Simulation summary

compound & symmetry & system & method & result & measured \\
\hline
GeS & Cmcm & - & DFT-HSE06 & calculated smallest direct band-gap energy Eg,dir 0.57 eV; calculated energy gap including spin-orbit interaction 0.37 eV & GeS (B16, Pnma): band gap = 1.77 eV; GeS (Pnma): smallest direct gap = 1.7 eV (single crystal, 20 K, photoreflectance) \\
α-Bi2O3 & P21/c & - & r2SCAN+rVV10 & D_calc 9.52 g/cm³; E_hull (compound itself excluded from the hull) -50 meV per atom; cohesive energy Ec 4.07 eV per atom & density = 9.371 g/cm³ (α (bismite), 298 K, X-ray density), cohesive energy = 1735.6 kJ/mol (298.15 K, enthalpy of atomisation at 298 K) \\
Li₃V₅O₁₀ & P1̄ & - & r2SCAN+U & E_f -2.45 eV per atom & - \\
(111)-oriented TiMoB surface & Cmcm & - & r2SCAN+rVV10 & surface energy γ 3.19 J m-2 & - \\
MgB₂O₄ & C2/c & - & DFT-HSE06 & magnetic moment 0.00 μB/atom & - \\
NaCSO₃F₃ & R3̄ & - & DFT-HSE06 & calculated smallest direct band-gap energy Eg,dir 8.69 eV & - \\
ordered Mg₀.₁₂₅Zn₀.₈₇₅O & P3m1 & - & DFT-HSE06 & mean atomic volume 11.9 A^3/atom & - \\
PdV₂O₆ & P1̄ & - & DFT-r2SCAN & D_calc 4.90 g/cm³; E_hull (compound itself excluded from the hull) 18 meV per atom; cohesive energy Ec 5.43 eV per atom & - \\
KAu31S16 & R-3m & (0001) surface & DFT-r2SCAN & surface energy γ 0.47 J m-2 & - \\
Al₂SnO₅ & Cmcm & - & DFT-HSE06 & calculated electronic band gap 5.13 eV & - \\
Ca₄GeN₄ & P2₁/c & Ni interstitial (Niᵢ) & r2SCAN, against HSE06's band edges & donor energy level below the bottom of the conduction band 0.89 eV; energy separation between the deepest defect level and the nearest band edge 0.89 eV & - \\
CuCSeO₃F₃ & R3̄ & - & r2SCAN+rVV10 & magnetic moment 0.00 μB/atom & - \\
Dy2SbSe & Pmmn & - & r2SCAN+rVV10 & mean atomic volume 26.2 A^3/atom & - \\
(310)-oriented Cr3Si-type Nb₃Al surface & - & - & DFT-r2SCAN & electron work function 4.01 eV & - \\
(102)-oriented Hf₂CoCuSn₂ surface & I4̄2d & no spin & DFT-r2SCAN & surface energy γ 2.00 J m-2 & - \\
Sb2Se2S & R-3m & - & the study of doping limits (r2SCAN+rVV10, against HSE06's band edges) & n-type doping limit (E_CBM − EF) 0.02 eV; VBM-referenced Fermi energy at the hole-doping limit -0.42 eV; max(n-type doping limit below CBM, p-type doping limit above VBM) 0.02 eV & - \\